First-principles data

formula & space group & case & method & result & measured \\
\hline
WMo3Se2Te6 & Imm2 & - & HSE & theoretical smallest direct gap 1.060 eV & - \\
Ba2InNbO6 & Amm2 & on the lattice of Pb2InNbO6 & GGA-PBE & mean distance to the nearest neighbour 2.153 Å; mean distance from the Ba site to its 3 nearest neighbours 2.822 Å & - \\
cadmium zinc selenide CdZnSe2 & P3m1 & - & HSE & theoretical band gap 1.32 eV & CdZnSe2 (alloy, F-43m): band gap = 2.1 eV (experimental value quoted from Adachi's 2009 compilation) \\
beta1-NiZn & - & - & MS2 & volume 11.4 Å³/atom & volume = 12.19 Å³/atom (diffraction) \\
Y2O3 & R-3c & - & mBJ & theoretical smallest direct gap 6.238 eV & Y2O3 (cubic, Ia-3): band gap = 5.6 eV \\
cadmium gallium arsenide CdGa2As2 & Cmmm & under an applied pressure of 4 GPa & DFT-LDA & theoretical band gap 0.00 eV & - \\
niobium titanium oxide NbTi3O8 & Pmm2 & +3% equibiaxial strain in (100) & r²SCAN & lattice constant a 3.774 Å; lattice constant b 6.258 Å; lattice constant c 9.215 Å; density 2.781 g/cm³; mean distance to the nearest neighbour 1.892 Å; shortest distance from O to its first shell of neighbours 1.827 Å & - \\
Fe-Co-Pd-Ni compound Fe7Co3Pd3Ni & P4mm & - & MACE-MPA-0 (machine-learned potential) & volume 12.7 Å³/atom & - \\
Ba2ZrTaO6 & P4/mmm & -1% uniaxial strain along [100] & GGA-PBEsol & density of states within about 0.2 eV of the Fermi level 0.180 states/eV per atom; energy relative to the unstrained cell 1.409 meV/atom; uniaxial stress, positive in tension -3.413 GPa & - \\
TiMoS2Se2 & P3m1 & - & PBE+D3(BJ) & density 5.329 g/cm³; mean distance to the nearest neighbour 2.451 Å; lattice constant a 3.287 Å; lattice constant c 12.19 Å; mean distance from the Ti site to its 6 nearest neighbours 2.472 Å & - \\
zirconium aluminum molybdenum nitride ZrAlMo4N6 & P-3m1 & - & GGA-PBEsol & density of states within about 0.4 eV of the Fermi level 0.365 states/eV per atom & - \\
AsNbO4 & Pnna & - & MACE-MPA-0+D3(BJ) (machine-learned potential) & energy of formation -2.12 eV/atom & - \\
strontium barium zirconium oxide SrBaZr2O6 & Fm-3m & - & rigid-ion Morse (force field) & longitudinal speed of sound in a polycrystal 7.448 km/s; transverse speed of sound in a polycrystal 4.234 km/s; elastic Debye temperature 573.6 K & - \\
Mg2Co2OF6 & Fd-3m & - & r²SCAN & largest spin moment on one atom 2.740 μB & - \\
GePb5C5Sn & Cm & - & MACE-MPA-0 (machine-learned potential) & bulk modulus 76 GPa & - \\
GaInBN3 & P3m1 & - & PET-OMAD-S (machine-learned potential) & energy of formation -0.15 eV/atom & - \\